* InHf2C MAX phase, start: PBEsol: G0W0@PBEsol lifetime of electrons at 2 eV by G0W0 from PBEsol 10.5 fs, inelastic mean free path of electrons at 2 eV by G0W0 from PBEsol 6.0 nm, lifetime of holes at 2 eV by G0W0 from PBEsol 6.8 fs, inelastic mean free path of holes at 2 eV by G0W0 from PBEsol 2.7 nm, inelastic mean free path of electrons at 5 eV by G0W0 from PBEsol 0.9 nm
* Cd3MgSe4 (P-43m, #215): an optimally tuned hybrid with spin-orbit coupling calculated band gap 2.5 eV
* MgSn2O3 (Cmcm), temperature: 300, mass of: Mg, mass: 40.1: Boltzmann equation in r2SCAN+rVV10, with Mg's mass set to 40.1 share of the lattice thermal conductivity that is tunnelling between modes at 300 K by the Boltzmann equation in r2SCAN, with one element's mass changed 2.77 %, share of the heat-carrying phonons' scattering that is by four-phonon collisions at 300 K by the Boltzmann equation in r2SCAN, with one element's mass changed 7.7 %, free path beyond which half of the heat is carried at 300 K by the Boltzmann equation in r2SCAN, with one element's mass changed 36.8 nm, lattice thermal conductivity along a at 300 K by the Boltzmann equation in r2SCAN, with one element's mass changed 2.29 W/(m K), lattice thermal conductivity along b at 300 K by the Boltzmann equation in r2SCAN, with one element's mass changed 6.05 W/(m K), lattice thermal conductivity along c at 300 K by the Boltzmann equation in r2SCAN, with one element's mass changed 10.86 W/(m K)
* YBO3 (Cmcm): r2SCAN electronic permittivity by r2SCAN 3.34
* Fe3ScSi2(201) slab (Pmmn, #59): r2SCAN surface energy 2.2 J/m2
* TiSe2O6 (P2_1/c, #14): r2SCAN volume 14 Å³/atom; vs experiment: volume 13.75 Å³/atom (diffraction)
* Hf2Sb3Te(110) slab (Pnnm, #58): r2SCAN+rVV10 work function 4.5 eV
* Y2MoTe3O12 (Pnma): HSE06 calculated band gap 4.1 eV
* Pt2DySi2 (I4/mmm, #139): r2SCAN+rVV10 highest plasma frequency of any direction 6.05 eV, difference between the highest and the lowest plasma frequency 1.24 eV
* GaSiTe (R-3m, #166): r2SCAN net moment 0.0 μB/atom
* BeFe3Ta2 (R-3m, #166): r2SCAN net moment 0.0 μB/atom
* IrGaO4 (Cmmm, #65): r2SCAN density 8.69 g/cm³, cohesive energy 4.88 eV/atom, states at Fermi level 0.021 per eV per atom
* Ti3ON3 (I-43m), (100) surface: r2SCAN surface energy 1.1 J/m2
* Zn4Cu4Sr3(112) slab (Immm, #71): r2SCAN work function 3.2 eV
* ZnMg2S3 (Cc, #9): HSE06 energy of formation -1.4 eV/atom
* CoTaP(112) slab (Pnma, #62): r2SCAN surface energy 2.0 J/m2